Experimentally, ZrO2 (tetragonal, P42/nmc) has a smallest direct gap of 5.87 eV (film, nanostructure, 5 nm layers in Al2O3 nanolaminate, Al2O3 absorption subtracted, optical transmission and reflection). Within DFT-PBEsol, the (100) surface of ZrO2 (P42/nmc) (9.0 Å film) is found to have a theoretical E_g^dir of 3.069 eV.
The (112̄0) facet of GeMg₂Se₃ (P3̄m1) (3.9 Å thick film) was studied in DFT-PBE, where its theoretical E_g^dir equals 2.075 eV.
Measurements on PbO (P4/nmm) find a smallest direct gap of 2.84 eV (300 K, optical absorption). Within PBE+D3(BJ), PbO (Pmn21) is found to have a theoretical E_g^dir of 1.853 eV.
Within DFT-HSE06, PtPdSe4 (P21/c) is found to have a theoretical E_g^dir of 1.350 eV.